Simulation summary

At the r2SCAN+SOC level, YZrCu2Al2 (space group P-6m2) shows a density of states within about 0.2 eV of the Fermi energy of 0.807 states/eV per atom. At the LDA+SOC level, ScHfZn4 (space group P4/mmm) shows a density of states within about 0.2 eV of the Fermi energy of 0.697 states/eV per atom. According to r2SCAN meta-GGA, HfZr2VN4 (space group Pmmm) has a density of states within about 0.2 eV of the Fermi energy of 0.269 states/eV per atom, a DOS spin polarization near EF of -1.53 % and a highest spin moment of any atom of 2.052 μB. At the optB88-vdW level, Au2AgNiIn2 (space group P-4m2) shows a density of states within about 0.2 eV of the Fermi energy of 0.511 states/eV per atom. According to rVV10, TiVS3Se (space group Cm) has a density of states within about 0.2 eV of the Fermi energy of 0.502 states/eV per atom, a DOS spin polarization near EF of 68.04 % and a highest spin moment of any atom of 0.973 μB. According to optB88-vdW, IrCuAl2 (space group Fm-3m) has a density of states within about 0.2 eV of the Fermi energy of 0.361 states/eV per atom and a mean Fermi speed of 8.281 10⁵ m/s. At the LAK level, TiMoCu (space group P4/nmm) (+1.5% (100) biaxial strain) shows a density of states within about 0.2 eV of the Fermi energy of 0.471 states/eV per atom. According to mBEEF, LuTaP2 (space group P63/mmc) has a density of states within about 0.2 eV of the Fermi energy of 0.060 states/eV per atom. At the BEEF-vdW level, CaIn3Zn (space group I4mm) shows a density of states within about 0.2 eV of the Fermi energy of 0.274 states/eV per atom. According to HISS, PbSn (space group Pmna) has a density of states within about 0.2 eV of the Fermi energy of 0.102 states/eV per atom. According to DFT (PBEsol), In2GaNAs2 (space group Imm2) has a density of states within about 0.2 eV of the Fermi energy of 0.113 states/eV per atom, a modulus of rigidity (Hill average) of 33.35 GPa, a VRH Young's modulus of 87.08 GPa, a polycrystalline Poisson's ratio ν (Hill average) of 0.305, an empirical-model Hv of 5.036 GPa and an aggregate compressional wave velocity VP of 4.452 km/s. According to DFT (PBEsol), T′-La2CuO4 (space group I4/mmm) (+2% biaxial strain in the (001) plane, other dimensions held) has a density of states within about 0.2 eV of the Fermi energy of 0.157 states/eV per atom, a strain energy per atom of 12.65 meV atom⁻¹ and an average in-plane stress (tensile positive) of 6.921 GPa. At the r2SCAN meta-GGA level, ScAgGa (space group P-6m2) shows a density of states within about 0.2 eV of the Fermi energy of 0.660 states/eV per atom, a mean Fermi speed of 4.420 10⁵ m/s, a direction-averaged Drude plasma frequency of 5.019 eV, a bare in-plane plasma frequency ωp,ab of 4.005 eV, a ħω_p,c of 6.596 eV and a bulk resistivity × MFP, directional mean of 10.89 10⁻¹⁶ Ω m². According to MS-B86bl, IrPtCu6 (space group P4/mmm) has a density of states within about 0.2 eV of the Fermi energy of 0.666 states/eV per atom. At the DFT-LDA level, La3As2O (space group Immm) shows a density of states within about 0.2 eV of the Fermi energy of 0.324 states/eV per atom. According to PBEsol+D3(BJ), Ba2AgAu4As3 (space group P-4m2) has a density of states within about 0.2 eV of the Fermi energy of 0.284 states/eV per atom. At the HISS level, Nb2PtSi2 (space group Immm) (at the lattice parameters of Nb2NiSi2) shows a density of states within about 0.2 eV of the Fermi energy of 0.243 states/eV per atom. At the DFT-LDA level, CaGaN (space group P4/nmm) shows a density of states within about 0.2 eV of the Fermi energy of 0.147 states/eV per atom. According to HSE06 hybrid DFT, HfTiInAl (space group P4mm) has a density of states within about 0.2 eV of the Fermi energy of 0.553 states/eV per atom, a mean Fermi speed of 4.251 10⁵ m/s, a modulus of rigidity (Hill average) of 69.46 GPa, a VRH Young's modulus of 172.4 GPa, a C11 of 213.6 GPa and a C12 of 60.56 GPa. At the DFT (PBEsol) level, iridium (space group R-3m) shows a density of states within about 0.2 eV of the Fermi energy of 1.060 states/eV per atom, a mean Fermi speed of 5.395 10⁵ m/s, a modulus of rigidity (Hill average) of 191.8 GPa, a VRH Young's modulus of 494.1 GPa, an energy relative to fcc of 54.24 meV atom⁻¹ and a polycrystalline Poisson's ratio ν (Hill average) of 0.288. In the lab, Ir (Fm-3m) shows a shear modulus of 214 GPa and a Poisson's ratio of 0.26. In the lab, Ir (fcc, Fm-3m) shows a Young's modulus of 528 GPa. At the DFT (PBEsol) level, BaRu2Sb2 (space group I4/mmm) shows a density of states within about 0.2 eV of the Fermi energy of 0.389 states/eV per atom, a direction-averaged Drude plasma frequency of 2.958 eV, a bare in-plane plasma frequency ωp,ab of 2.510 eV, a ħω_p,c of 3.695 eV, a bulk resistivity × MFP, directional mean of 29.79 10⁻¹⁶ Ω m² and a resistivity–mean free path product in the basal plane of 36.23 10⁻¹⁶ Ω m². At the DFT (PBEsol) level, Sr2LuWO6 (space group C2/m) (under +4.5% shear between [100] and [010]) shows a density of states within about 0.2 eV of the Fermi energy of 0.333 states/eV per atom, a strain energy per atom of 4.095 meV atom⁻¹ and a τ of 2.305 GPa. At the rMS-RPBEl level, C15 YIr2 (space group Fd-3m) shows a density of states within about 0.2 eV of the Fermi energy of 0.694 states/eV per atom. At the DFT-LDA level, LaRu2Ge2 (space group I4/mmm) shows a density of states within about 0.2 eV of the Fermi energy of 0.453 states/eV per atom. At the r2SCAN meta-GGA level, TaNbAu8 (space group Cmmm) shows a density of states within about 0.2 eV of the Fermi energy of 0.422 states/eV per atom. According to HSE06 hybrid DFT, WV2S6 (space group R-3) has a density of states within about 0.2 eV of the Fermi energy of 0.505 states/eV per atom. At the HSE06 hybrid DFT level, Zr6NiIn2 (space group P-62m) shows a density of states within about 0.2 eV of the Fermi energy of 0.891 states/eV per atom, a modulus of rigidity (Hill average) of 61.15 GPa, a VRH Young's modulus of 154.9 GPa, a C11 of 191.4 GPa, a C12 of 80.75 GPa and a C13 of 66.23 GPa. According to AM05, LuScSe2 (space group R-3m) has a density of states within about 0.2 eV of the Fermi energy of 0.537 states/eV per atom and a mean Fermi speed of 6.413 10⁵ m/s. According to optB88-vdW, Fe2CoGe (space group P4/mmm) (-0.5% (100) biaxial strain) has a density of states within about 0.2 eV of the Fermi energy of 0.969 states/eV per atom, a mean Fermi speed of 1.814 10⁵ m/s, a DOS spin polarization near EF of -71.79 % and a highest spin moment of any atom of 2.304 μB. According to DFT (PBEsol), CaPt2Ge2 (space group I4/mmm) has a density of states within about 0.2 eV of the Fermi energy of 0.503 states/eV per atom, a direction-averaged Drude plasma frequency of 5.412 eV, a bare in-plane plasma frequency ωp,ab of 5.511 eV, a ħω_p,c of 5.208 eV, a bulk resistivity × MFP, directional mean of 11.02 10⁻¹⁶ Ω m² and a resistivity–mean free path product in the basal plane of 10.03 10⁻¹⁶ Ω m². According to MS-B86bl, ZrSb2 (space group I4/mcm) has a density of states within about 0.2 eV of the Fermi energy of 0.192 states/eV per atom. At the DFT (PBEsol) level, MgZrCu4 (space group F-43m) shows a density of states within about 0.2 eV of the Fermi energy of 0.442 states/eV per atom, a modulus of rigidity (Hill average) of 63.20 GPa, a VRH Young's modulus of 163.4 GPa, a C11 of 196.4 GPa, a C12 of 98.63 GPa and a C44 of 75.02 GPa.